DFT results

Within PBE, Ga₂PSb in P3m1 (constrained to the Ga₂AsSb lattice) (remark: without LO-TO splitting) is found to have a top optical phonon of 302 cm-1.
BiAuNAs in R3m (at 3 gigapascals) was studied in MACE-MPA-0 (machine-learned potential), where its volume equals 21.0 Å³/atom.
Within HSE06@PBE, Li2GeO3 in Cmc21 (-2.4% biaxial strain in the (001) plane, other dimensions held) is found to have a calculated band gap of 5.71 eV. When unstrained Li2GeO3 (Cmc21) is measured, the optical gap is 6.0 eV.
Ge₂Sn₂S₃Se in Pm was studied in PBEsol (remark: doubtful: the gap is so narrow that the bands may be crossed or inverted), where its calculated band gap equals 0.08 eV.
Ga₂Al₂SnO₈ in C2/m was studied in PBEsol, where its mean electron mass equals 0.32 m_e.
Al₃ScN₄ in P4̄3m was studied in PBE, where its volume equals 11.6 Å³/atom.
Within MACE-MPA-0 (machine-learned potential), GaAs is found to have a volume of 23.6 Å³/atom. When it is measured, the volume is 22.59 Å³/atom (diffraction).
CsCl-type RuTi was studied in PBEsol (remark: without LO-TO splitting), where its top optical phonon equals 232 cm-1.
Within PBEsol, LuGaO₃ in P6₃/mmc (-3.6% uniaxial strain parallel to [11̄00]) is found to have a lattice constant a of 3.335 Å, a lattice constant c of 11.73 Å, a density of 8.408 g/cm³, a mean distance to the nearest neighbour of 1.976 Å, a shortest distance from Ga to its first shell of neighbours of 1.922 Å and a longest distance from Ga to its first shell of neighbours of 1.956 Å. In the lab, unstrained LuGaO3 (phase not stated) shows a density of 8.8 g/cm³.
KH₂PO₃S in Cm was studied in PBEsol, where its energy of formation equals -1.60 eV/atom.
V₃Mn₃Sn₂ in Pm was studied in r²SCAN (remark: doubtful), where its calculated band gap equals 0.00 eV.
Within optB88-vdW, In5P3Bi2 in I-4m2 (on the lattice of In5P3Sb2) (remark: doubtful) is found to have a density of states within about 0.2 eV of the Fermi level of 0.029 states/eV per atom.
SnGe₃ in P3m1 (+0.8% equibiaxial strain in (0001)) was studied in PET-OMat-S (machine-learned potential), where its volume equals 27.4 Å³/atom.
Co₂Si in Fm3̄m was studied in LDA (remark: without LO-TO splitting), where its top optical phonon equals 444 cm-1.
Within PET-MAD-S 1.6+D3(BJ) (machine-learned potential), Mo₂S₃Se in P3m1 (+3.6% uniaxial strain parallel to [112̄0]) is found to have an energy relative to the unstrained cell of 13.56 meV/atom and a uniaxial stress, positive in tension of 6.482 GPa.
Fe in I4/mmm was studied in PBE, where its density of states within about 0.4 eV of the Fermi level equals 1.283 states/eV per atom and its largest spin moment on one atom equals 1.588 μB. In experiments on Fe (γ (fcc), Fm-3m), the ordered moment is 0.7 μB (for Fe, approximate, metastable γ-Fe at low temperature).
GeSi3 in P3m1 was studied in PBEsol, where its lattice constant a equals 3.871 Å, its lattice constant c equals 19.19 Å, its density equals 3.139 g/cm³, its mean distance to the nearest neighbour equals 2.370 Å, its shortest distance from Si to its first shell of neighbours equals 2.360 Å and its longest distance from Si to its first shell of neighbours equals 2.420 Å.
Within PBEsol, WIr₃O₈ in C2/m is found to have a shortest distance from O to its first shell of neighbours of 1.949 Å and a longest distance from O to its first shell of neighbours of 2.045 Å.
Within SevenNet-l3i5 (machine-learned potential), Al₃InP₄ in P4̄3m (+0.5% equibiaxial strain in (001)) is found to have a lowest optical phonon at the zone centre (negative if imaginary) of 101.2 cm⁻¹.
Within vdW-DF-cx, FeMo₂ in P3̄m1 (P3̄m1 ordered phase, 67% dissimilar pairs) is found to have a net moment of 0.66 μB/atom.
Within SevenNet-l3i5 (machine-learned potential), Gd₂TiAlO₆ in P4/mmm is found to have a volume of 11.2 Å³/atom.
Ni₂CuSn in Ama2 was studied in PBE, where its density of states within about 0.2 eV of the Fermi level equals 0.591 states/eV per atom.
wurtzite ZnS in P6₃mc was studied in PBEsol, where its elastic constant C33 equals 149.0 GPa, its elastic constant C44 equals 28.21 GPa, its Poisson's ratio (Hill average) equals 0.311, its longitudinal speed of sound in a polycrystal equals 5.413 km/s, its transverse speed of sound in a polycrystal equals 2.833 km/s and its elastic Debye temperature equals 351.9 K. As measured, ZnS (P63mc) has a C33 of 140 GPa (single crystal, ultrasonic), a C44 of 28 GPa (single crystal, ultrasonic) and a Poisson's ratio of 0.31 (single crystal). As measured, ZnS (F-43m) has a transverse speed of sound of 2.776 km/s (295 K, Voigt-Reuss-Hill average of measured elastic constants). As measured, ZnS (phase not stated) has a Debye temperature of 336 K. As measured, ZnS (sphalerite, F-43m) has a longitudinal speed of sound of 5.31 km/s (mean value for mineral).
BaCa₂PbO in P4/mmm was studied in MACE-MPA-0 (machine-learned potential), where its energy of formation equals -1.47 eV/atom.